Computed values

compound  space group  case  functional  remark  result  experimental value
Be3Bi2S6  I-43m  -  r2SCAN+rVV10  -  magnetic moment 0.00 μB/atom  -
Mg8MoCd8Sn15As31Se  P1  -  r2SCAN+rVV10  the magnetic order is undecided  magnetic moment 0.02 μB/atom  -
bismuth trisulfide  R-3m  neutral Bi vacancy (V_Bi)  r2SCAN+rVV10  -  vacancy-induced change in total magnetic moment 1 Bohr magnetons  -
Rh5Co2Mg4P6  I4/mmm  -  DFT (r2SCAN)  -  shear modulus 90 GPa; Young modulus 229 GPa  -
SnPdF6  R-3  -  DFT (r2SCAN)  -  cell volume per atom 14.1 Å³/atom  -
HgCaC4  P6/mmm  -  r2SCAN+rVV10  -  bulk elastic modulus 109 GPa  -
Bi7YS12  P21/m  -  r2SCAN+rVV10  -  magnetic moment 0.00 μB/atom  -
La14NaKGe7Te8  R3m  -  DFT (r2SCAN)  -  ρ 5.67 g cm⁻³; energy above the convex hull of competing phases 35 meV per atom; cohesive energy 4.74 eV atom⁻¹; electronic density of states at the Fermi level N(E_F) 0.08 per eV per atom  -
Cd2MgO3  P-3m1  -  DFT (r2SCAN)  -  E_form -1.78 eV atom⁻¹  -
Ac2Te3O12  C2/c  (111) surface  DFT (r2SCAN)  -  specific surface energy 0.83 J m-2  -
AlTi2Hf  I4/mmm  -  DFT (r2SCAN)  -  shear modulus 64.2 GPa; Young modulus 162 GPa  -
VCoO4  Cc  -  r2SCAN+U  -  E_form -1.78 eV atom⁻¹  -
RhAc  P63/mmc  -  DFT (r2SCAN)  -  cell volume per atom 27.2 Å³/atom  -
Ga2V2C  P63/mmc  -  DFT (r2SCAN)  -  surface energy weighted by Wulff facet area fractions 1.70 J m-2; Wulff area ratio A_{hkl}/A_total for the dominant form 54 %; flatness of the crystal's equilibrium form 1.01; elongation of the Wulff polyhedron 1; ECS sphericity 0.89; formation energy ΔE_f for a 5 nm crystallite -0.282 eV atom⁻¹  -
Mg3Zr4N7  C2/m  (20-3) surface  DFT (r2SCAN)  -  work function φ 2.42 eV  -
CoPO2Cl3  P21/c  -  r2SCAN+U+rVV10  -  calculated minimum direct band gap 3.56 eV  -
lead hafnium oxide  R3c  -  hybrid DFT (HSE06)  -  calculated minimum direct band gap 4.08 eV; calculated E_g (with SOC) 3.78 eV  PbHfO3 (perovskite, Pbam): band gap = 3.4 eV (optical measurement)
Pd3LaSi  P4mm  -  DFT (r2SCAN)  -  shear modulus 34 GPa; Young modulus 94 GPa  -
Th13N14  R-3m  -  DFT (r2SCAN)  -  magnetic moment 0.00 μB/atom  -
RaB2O4  Pbcn  -  hybrid DFT (HSE06)  -  calculated band gap 6.07 eV  -
AlMn2Si2  C2/m  -  DFT (r2SCAN)  -  ρ 4.45 g cm⁻³; energy above the convex hull of competing phases 161 meV per atom; cohesive energy 4.04 eV atom⁻¹; electronic density of states at the Fermi level N(E_F) 0.32 per eV per atom  -
Ni6WGe  P4/mmm  -  DFT (r2SCAN)  -  shear modulus 84 GPa; Young modulus 224 GPa  -
sodium orthotantalate  C2/m  -  hybrid DFT (HSE06)  -  calculated band gap 6.32 eV  -
Cu7Se4  R-3m  -  DFT (r2SCAN)  -  magnetic moment 0.00 μB/atom  -